Computed values

When BeZnI3Br (space group P1) is calculated with rVV10, the enthalpy of formation is -0.9 eV atom⁻¹.

We ran vdW-DF2 on Sc3RuAg2 (space group P4/mmm) and found that its calculated band gap is 0.0 eV.

When RbBa2TaO5 (space group Immm) (-1.6% biaxial strain in the (010) plane) is calculated with PBEsol (remark: without LO-TO splitting), the highest Γ-point phonon frequency is 681 1/cm.

When NiCo2GeSi2 (space group P4mm) is calculated with PBEsol, the magnetization M is 0.0 Bohr magnetons per atom.

We ran r2SCAN on wurtzite boron monoarsenide (space group P63mc) and found that its lattice constant a is 3.367 Å, its c-axis lattice parameter is 5.578 Å, its ρ is 5.197 g/cm3, its average nearest-neighbor distance is 2.067 Å, its minimum distance from As to its nearest neighbors is 2.067 Å and its first-shell As bond distance (max.) is 2.087 Å. In the lab, BAs (zincblende, F-43m) shows a density of 5.22 g/cm³ (300 K).

When W2NiAl3 (space group R-3m) is calculated with LDA, the density of electronic states g(E) within roughly 0.2 eV on either side of the Fermi level is 0.415 states/eV per atom.

When TiMo2Sn (space group Ama2) is calculated with r2SCAN, the density of electronic states g(E) within roughly 0.2 eV on either side of the Fermi level is 0.505 states/eV per atom.

When Zr3MnO (space group Pm-3m) (-3% uniaxial strain along [110], other dimensions held) is calculated with r2SCAN (remark: without LO-TO splitting), the highest Γ-point phonon frequency is 562 1/cm.

We ran r2SCAN on Ag5Sn (space group C2) (-2% biaxial strain in the (100) plane) and found that its average volume per atom is 18 A^3/atom.

We ran r2SCAN on TiPtPd2 (space group Cmcm) (on the lattice of TiPtNi2) and found that its electron-phonon coupling strength λ is 0.203 and its electronic mean free path at T = 300 K is 43.22 nm.

When trigonal lithium metaniobate (-0.5% biaxial strain in the (11-20) plane) is calculated with evGW@r2SCAN, the calculated minimum vertical band gap is 5.990 eV. Measurements on unstrained LiNbO3 (R3c) find a smallest direct gap of 4.0 eV (single crystal, 298 K, direct transition).

When Cu3N (space group Pm-3m) (+0.8% biaxial strain in the (110) plane) is calculated with MACE-MPA-0 (machine-learned potential), the average volume per atom is 14 A^3/atom. In experiments on unstrained Cu3N (Pm-3m), the volume is 13.87 Å³/atom (diffraction).

When Hf3ZrGe4Sb4 (space group I4mm) (at 4 GPa) is calculated with MS1, the density of electronic states g(E) within roughly 0.4 eV on either side of the Fermi level is 0.322 states/eV per atom.

We ran MACE-MPA-0 (machine-learned potential) on Mg2NbPd3 (space group P4/mmm) (+2% biaxial strain in the (100) plane, other dimensions held) and found that its E_strain is 10.34 meV/atom and its mean in-plane stress (negative in compression) is 4.857 GPa.

We ran r2SCAN on Na2Pb2Se3 (space group C2/m) and found that its lowest optical-branch frequency at the BZ center (negative for an imaginary mode) is 32.76 1/cm, its mean clamped-ion dielectric constant is 6.648 and its directionally averaged long-wavelength refractive index is 2.578.

We ran SCAN on ordered W1.5Mo1.5Al (space group R32) and found that its density of electronic states g(E) within roughly 0.2 eV on either side of the Fermi level is 0.428 states/eV per atom.

We ran HSE06 on TmBi2O4Br (space group P4/mmm) and found that its average volume per atom is 17 A^3/atom. As measured, it has a volume of 16.95 Å³/atom (diffraction).

When ordered Mg0.5Zn0.5S0.25Se0.75 (space group P3m1) is calculated with r2SCAN, the enthalpy of formation is -1.2 eV atom⁻¹.

We ran r2SCAN on Sc6Sb2PS3 (space group C2/m) and found that its ρ is 4.337 g/cm3, its average nearest-neighbor distance is 2.664 Å, its lattice constant a is 6.716 Å, its b is 11.60 Å, its c-axis lattice parameter is 6.682 Å and its lattice angle β of the conventional cell is 109.6 deg.

When ordered Sn0.6Ge0.4S2 (space group P-3m1) is calculated with r2SCAN+rVV10, the hole effective mass m_h* harmonically averaged over directions is 2.144 m0, the isotropic shear modulus μ (Hill approximation) is 23.11 GPa, the aggregate Young's modulus Y (VRH) is 57.45 GPa, the single-crystal elastic constant C11 is 140.8 GPa and the single-crystal elastic constant C12 is 42.32 GPa.

We ran HSE06 on ordered Hg0.5Zn0.5S0.25Te0.75 (space group Pm) and found that its calculated minimum vertical band gap is 0.282 eV.

When ordered In0.4Al0.6As (space group I-4m2) (at 2 GPa) is calculated with r2SCAN+SOC, the average volume per atom is 24 A^3/atom.

When CsKSb2O4 (space group C2) is calculated with B3PW91, the alloy formation enthalpy from the C2/c parent compounds CsSbO2 and KSbO2 is 9.638 meV/atom.

When Ti3C2Ge (space group P63/mmc) (-1.6% biaxial strain in the (0001) plane) is calculated with r2SCAN+SOC, the density of electronic states g(E) within roughly 0.4 eV on either side of the Fermi level is 0.307 states/eV per atom, the E_strain is 8.601 meV/atom and the mean in-plane stress (negative in compression) is -7.104 GPa.

When K3HCl2 (space group P-3m1) (-1.5% uniaxial strain along [11-20]) is calculated with HSE06+BSE, the E_b (lowest direct exciton) is 1.667 eV, the E_opt (first bright exciton) is 3.637 eV and the refractive index n at 589 nm with electron-hole interaction is 1.792.

We ran HSEsol on ZrIr2Zn (space group Fm-3m) (on the lattice of ZrCu2Zn) and found that its calculated band gap is 0.0 eV.

We ran HSE06 on Ni2Al (space group Cmc21) (at 10 GPa) and found that its lowest optical-branch frequency at the BZ center (negative for an imaginary mode) is 85.85 1/cm.

When LiRuF6 (space group P312) (+2% biaxial strain in the (11-20) plane) is calculated with PBEsol (remark: without LO-TO splitting), the highest Γ-point phonon frequency is 637 1/cm.

When ordered In0.6Al0.4P0.2As0.8 (space group R3m) is calculated with r2SCAN, the hole effective mass m_h* harmonically averaged over directions is 0.169 m0.

We ran PBEsol on HSE06 bands with spin–orbit coupling on ordered Si0.5Ge0.5 (space group P-6m2) (at 1.5 GPa) and found that its c-axis hole mobility at 300 K is 2285 cm2/V·s.

We ran PET-OMat-S (machine-learned potential) on HfNb2CN2 (space group Immm) (remark: without LO-TO splitting) and found that its highest Γ-point phonon frequency is 668 1/cm.

We ran r2SCAN on ordered Cs1.5Rb0.5Se (space group P-4m2) and found that its average volume per atom is 49 A^3/atom.